Calculated properties

## C3H6N10O3 [No. 1], at 2 GPa
r2SCAN+D3(BJ) results
b-axis lattice constant: 6.816 Å
cell length c: 7.404 Å
ρ: 2.042 g/cc
nearest-neighbor distance averaged over all atoms: 1.188 Å
shortest O–X distance (X in the first shell): 0.996 Å
volume strain εV: -7.725 %
experimental value: C3H6N10O3 (P1): a = 3.994, b = 6.999, c = 7.979 Å (single crystal, 296 K, single-crystal XRD, on the paper's own axes)

## Pb2Zn6Se4Te3S [No. 42]
r2SCAN results
remark: doubtful: two programs disagree under PBEsol
electron band mass: 0.41 mₑ

## PtNi4Al5 [No. 83], -2% biaxial strain in the (001) plane
EAM (force field) results
remark: doubtful: it relaxed to a cell whose proportions differ from the given one's by over 8%
energy difference ΔE with respect to the unstrained lattice: 0.996 meV per atom
average in-plane normal stress (+ tensile, − compressive): -0.530 GPa

## BaYFeNiO5 [No. 99]
PET-OMat-S (machine-learned potential) results
remark: without LO-TO splitting
maximum zone-center phonon frequency (no LO-TO splitting): 628 1/cm